DFT results

[r²SCAN] Nb2Co3Ga [P63/mmc]: formation energy = -0.2 eV per atom
[r²SCAN] NbMoTe₄ [No. 187], wavelength: 3540, thickness: 10: least plasma energy over polarisations = 0.81 eV, ratio of the second-greatest to the greatest of the three principal plasma energies = 1, width of the clear window above the lowest plasmon = 0.12 eV, reflectance at 3540 nm = 68 %, plasmonic quality −ε1/ε2 at 3540 nm = 1.06, lightness L* = 72
[r²SCAN] MgZn2O3 [Cmc21]: net magnetic moment = 0.0 μB per atom
[r2SCAN+rVV10] AuIn₅Se₄S₄ [No. 35]: calculated band gap = 0.6 eV
[r2SCAN, from the optical spectrum] Ta₂Cu [No. 140]: plasma energy of the free electrons = 3.63 eV
[r²SCAN] Ca₂PdO₄ [No. 139]: bulk modulus = 143 GPa
[HSE] MgZn3Te4 [P-43m]: calculated band gap = 2.3 eV [measured: MgZn3Te4 (alloy, F-43m): band gap = 2.4 eV (UV-vis-NIR transmittance)]
[G₀W₀@r2SCAN] Sc₂GeTe₄ [No. 12]: calculated excess of the least direct gap over the band gap by G0W0, before the exciton = 0.40 eV
[phonons alone in r2SCAN, at 300 K] LaB2C2 [P4/mbm]: mean free path of electrons at 300 K in r2SCAN, with any correction for spin-orbit coupling = 12.8 nm, phonon-limited resistivity at 300 K = 14.41 μΩ cm
[r2SCAN+U] NaCrGe₂O₆ [No. 15]: calculated band gap = 3.0 eV
[HSE] NaSrLaBr6 [P3]: net magnetic moment = 0.0 μB per atom
[r2SCAN, from the optical spectrum] TaVC [No. 156]: plasma energy of the free electrons = 2.93 eV